DFT (PBEsol) predicts that tetragonal AgCuBi (I4/mmm) has a volume of 19.5 Å^3/atom.
DFT (PBEsol) gives Zn4AlGaO7 (P63/mmc) a volume of 11.0 Å^3/atom.
DFT (PBEsol) gives La4Zn4Al3In (Pm) (-2.25% uniaxial strain along [100]) a volume of 22.6 Å^3/atom.
MACE-MPA-0 (machine-learned potential) gives tetragonal PbCd₄S₃Te₂ (I4/mmm) a volume of 25.9 Å^3/atom.
EAM (force field) gives orthorhombic PtCu₆ (Fmmm) a volume of 12.6 Å^3/atom.
r2SCAN+D3(BJ) predicts that tetragonal carbon dioxide (CO₂) (P4₂/mnm) (at 0.5 GPa) (remark: doubtful: two programs disagree under rVV10) has a volume of 13.3 Å^3/atom. Experiment gives CO2 (Pa-3) at ambient pressure a volume of 14.82 Å³/atom (150 K, diffraction).
r2SCAN+D3(BJ) predicts that triclinic C₈H₆N₂O₂Se₄ (P1̄) has a volume of 13.1 Å^3/atom.
DFT (r2SCAN) gives TiNiSi-type MnCoSi a volume of 12.0 Å^3/atom. In the lab, it shows a volume of 12.27 Å³/atom (diffraction).
DFT (PBEsol) gives orthorhombic HgGeSe (Pmn2₁) (+1.2% biaxial strain in the (001) plane) a volume of 25.2 Å^3/atom.
DFT (PBEsol) gives Ba2TiSnO6 (P4/mmm) (P4/mmm order with 67% unlike pairs) a volume of 13.3 Å^3/atom.
LDA+U predicts that trigonal BaLa₂Se₃ (P3̄m1) has a volume of 28.8 Å^3/atom.
PET-OMat-S (machine-learned potential) gives GaAl3P2Sb2 (Cm) (+2% biaxial strain in the (001) plane) a volume of 25.8 Å^3/atom.
DFT (r2SCAN) gives NbTa4PtAl2 (Pm) a volume of 16.8 Å^3/atom.
hybrid DFT (HSE06) predicts that tetragonal Pb₂Cr₃As₂O₂ (I4̄m2) has a volume of 17.4 Å^3/atom.
r2SCAN+rVV10 predicts that rhombohedral BaSrSTe (R3m) has a volume of 34.6 Å^3/atom.
rVV10 gives rhombohedral SbBTe (R3̄m) a volume of 22.2 Å^3/atom.